Simulation summary

| compound | symmetry | system | theory | remark | result | measured |
|---|---|---|---|---|---|---|
| V3Al | P6_3/mmc | - | PET-OMAD-S (machine-learned potential) | - | V/N 13.6 Å³/atom | - |
| Pd2Zn3 | P-3m1 | biaxially strained by +3% in the (0001) plane, cell otherwise fixed | TM | - | DOS near EF (about ±0.2 eV) 0.379 states/eV per atom; strain energy 19.07 meV/atom; average of the two in-plane principal stresses (tension taken as positive) 6.818 GPa | - |
| CuCdHgGaSe4 | I-4 | - | GW (G0W0 from HSE06) | - | calculated electronic band gap 0.89 eV | - |
| NiTi2Te4 | C2/m | - | DFT (PBEsol) | - | DOS near EF (about ±0.2 eV) 0.571 states/eV per atom; modulus of rigidity (Hill average) 41.72 GPa; Young's modulus E in the Hill approximation 105.7 GPa; Voigt-Reuss-Hill Poisson ratio ν_VRH 0.267; longitudinal sound speed in the polycrystalline material 4.251 km/s; polycrystalline transverse sound velocity 2.398 km/s | - |
| C20H10I8O4 | P-1 | - | TASK | doubtful | electron effective mass 2.98 m0 | - |
| Hf10Ga6N | P-31m | - | MS-B86bl | - | DOS near EF (about ±0.4 eV) 0.661 states/eV per atom | - |
| Fe5PtPd3Ni | P4mm | - | SevenNet-l3i5 (machine-learned potential) | - | lowest Γ-point phonon frequency excluding acoustic modes (imaginary reported as negative) 41.32 cm^-1 | - |
| V5W2 | R-3m | at the lattice parameters of Ta5W2 | HSE06 hybrid DFT | - | DOS near EF (about ±0.2 eV) 0.891 states/eV per atom | - |
| C6H22Br4N2Sn | P-1 | pressure: 4 GPa | EV93 | - | hole conductivity effective mass (directional harmonic mean) 2.423 m0 | - |
| C8H6N2O2Se4 | P-1 | - | r²SCAN+D3(BJ) | - | V/N 13.1 Å³/atom | - |
| TiNbCo5Pt | Pmm2 | - | r2SCAN meta-GGA | - | K0 252 GPa | - |
| Zr2NiPd | Pmc2_1 | - | DFT-LDA | doubtful: it includes the strain energy of another functional's geometry | ΔHf -0.54 eV atom⁻¹ | - |
| Ca4Ag4Bi3Sb | I4mm | - | PET-OMAD-S (machine-learned potential) | - | ΔHf -0.60 eV atom⁻¹ | - |
| rhombohedral S | - | -1.5% equibiaxial strain in (11-20) | DD-r²SCANH | - | calculated electronic band gap 3.97 eV | unstrained S (Fddd): band gap = 2.5 eV |
| ordered Ba0.5Sr0.5Ga | C2 | - | PET-MAD-S 1.6 (machine-learned potential) | - | K0 23 GPa | - |
| Hf2VS2Se4 | P-3m1 | +1.6% [0001] uniaxial strain | r²SCAN+D3(BJ) | - | average lateral strain -0.114 % | - |
| Mg6Te5Se | C2/m | strained +2.4% in shear between [001] and [010] | HSE06 hybrid DFT | - | calculated minimum direct band gap 1.181 eV; hole conductivity effective mass (directional harmonic mean) 0.329 m0; strain energy 1.573 meV/atom; shear stress 0.836 GPa | - |
| MgCdS2 | P3m1 | - | DFT (PBEsol) | - | electron effective mass 0.19 m0 | - |
| MgNi2O4 | I4_1/a | spin-polarized, FM | rSCAN | - | net magnetic moment μ 0.29 μB per atom | - |
| Ca2LaPt2PdGe3 | Amm2 | at the lattice parameters of Ca2LaPt2PdSn3 | PBEsol+DMFT | - | largest long-lived d-shell local moment in the paramagnetic state 0.023 Bohr magnetons; largest instantaneous d-electron local moment 0.756 Bohr magnetons; quasiparticle mass enhancement factor m*/mb 1.004 | - |
| Ti4InSn | P-6m2 | - | vdW-DF3-opt1 | - | ΔHf -0.26 eV atom⁻¹ | - |
| C10H6Cl2N2S2 | P-1 | pressure: 1 GPa | SCAN+rVV10 | - | calculated minimum direct band gap 2.562 eV | - |
| Sb2Te3 | R-3m | -1.5% equibiaxial strain in (10-10) | rev-vdW-DF2 | - | V/N 31.6 Å³/atom | - |
| Ca5MnSe6 | C2/m | - | HSE06 hybrid DFT | - | maximum local spin moment 4.561 Bohr magnetons | - |
| Li7Pt2 | P-31m | - | DFT-LDA | - | K0 48 GPa | - |
| TlFeSe2 | C2/m | -3% [010] uniaxial strain | HSE03 | not the ground state; doubtful | strain energy 5.948 meV/atom; uniaxial stress (tension positive) -2.396 GPa | - |
| MgS | P6_3mc | initially P63mc | DFT-LDA | doubtful: it includes the strain energy of another functional's geometry | relative energy vs. the P3m1 polymorph -1.68 meV/atom | - |
| K3AsS4 | I-42m | - | TASK | doubtful | hole conductivity effective mass (directional harmonic mean) 7.324 m0 | - |
| ZrSn3Se8 | P-3m1 | - | r²SCAN+D3(BJ) | - | hole conductivity effective mass (directional harmonic mean) 0.355 m0 | - |
| Cr2GaN | P6_3/mmc | - | r2SCAN meta-GGA | - | DOS near EF (about ±0.2 eV) 0.357 states/eV per atom; spin polarisation near the Fermi level 2.11 %; maximum local spin moment 2.537 Bohr magnetons | ordered moment = 1.56 μB (for Cr, 6 K, neutron powder diffraction) |
| zinc-blende AlN | - | pressure: 3 GPa | DFT (PBEsol) | doubtful | hole conductivity effective mass (directional harmonic mean) 0.654 m0 | - |
| C40 VSi2 | P6222 | - | r2SCAN meta-GGA | - | DOS near EF (about ±0.2 eV) 0.545 states/eV per atom | - |